Calculated properties

[HSE] Ca6AgGa5 [Cmmm, No. 65], (010)-oriented surface, 23.0 Å thick: work function = 3.31 eV
[r²SCAN] Y2Sc3In3N8 [P-4m2], neutral Y-on-In antisite (site 1 of 3), 32-atom cell, from the pure elements: formation energy = -4.22 eV
[r²SCAN+SOC] HfRu3C [Pm-3m, No. 221], Zr_Hf, 1/8 substitution: density of states within about 0.4 eV of the Fermi level = 0.302 states/eV per atom
[GGA-PBEsol] tetragonal lanthanum vanadate [I41/amd, No. 141], Ta_La, 1/6 substitution: calculated widest gap near the Fermi level = 2.733 eV, calculated gap between filled and empty levels = 0.000 eV [expt.: LaVO4 (P21/c): optical gap 3.4 eV (roughly, from a Tauc plot that assumes an indirect gap, at room temperature, by diffuse reflectance, on a polycrystal)]
[r²SCAN] TaNb5P6 [C2, No. 5], Se_P (site 1 of 4), 1/18 substitution: lattice constant a = 4.722 Å, lattice constant b = 11.50 Å, lattice constant c = 7.462 Å, mean distance from the doped site to its 6 nearest neighbours = 2.594 Å, change in volume per atom = 0.590 %
[PET-OMat-S (machine-learned potential)] Ag2RhAu [Cmmm, No. 65]: shear modulus (Hill average) = 34.18 GPa, Young's modulus (Hill average) = 93.88 GPa, Poisson's ratio (Hill average) = 0.373, longitudinal speed of sound in a polycrystal = 3.648 km/s, transverse speed of sound in a polycrystal = 1.640 km/s, elastic Debye temperature = 214.9 K
[MS0] Pt2In3 [P-3m1, No. 164], Hf_In (11-fold site), 5.56% Hf-doped: density of states within about 0.4 eV of the Fermi level = 0.247 states/eV per atom
[r²SCAN+D3(BJ)] Lu2Te3 [Fddd], neutral Lu vacancy (site 2 of 2), 40-atom cell, Te-rich (remark: doubtful: it includes the strain energy of another functional's geometry): formation energy = 2.20 eV
[r²SCAN] ilmenite-type zinc metastannate [R-3, No. 148], Cr_Sn, 1/8 substitution: net spin moment of the cell = 2 μB, largest spin moment on one atom = 1.784 μB
[HSE] rock-salt MnN [Fm-3m], W substituting for Mn, 1 in 16 (remark: not the ground state): net spin moment of the cell = 57 μB, largest spin moment on one atom = 3.769 μB
[GGA-PBEsol] RbNbAsO5Cl [P4/nmm, No. 129], (100)-oriented surface, 6.7 Å thick: ionization potential = 7.01 eV
[GGA-PBEsol] LiVTiSe4 [Cm, No. 8], (010)-oriented surface, 6.9 Å thick: electron affinity = 5.06 eV
[optB88-vdW] MnIr3Al2 [P-3m1, No. 164]: density of states within about 0.2 eV of the Fermi level = 0.361 states/eV per atom, spin polarisation near the Fermi level = 83.33 %, largest spin moment on one atom = 3.464 μB
[GGA-PBEsol] corundum-type indium sulfide: calculated widest gap near the Fermi level = 0.447 eV, calculated gap between filled and empty levels = 0.447 eV [expt.: In2S3 (beta, tetragonal, I41/amd): band gap 2.0 eV (single crystal, optical absorption)]
[MACE-MPA-0 (machine-learned potential)] MnAu5Cu [P4/mmm], neutral Mn interstitial, 28-atom cell, from the pure elements: formation energy = -0.26 eV
[HSE06+D3] PbMn2I6 [C2/m], sheet, 2 layers: cleavage energy = 0.13 J/m2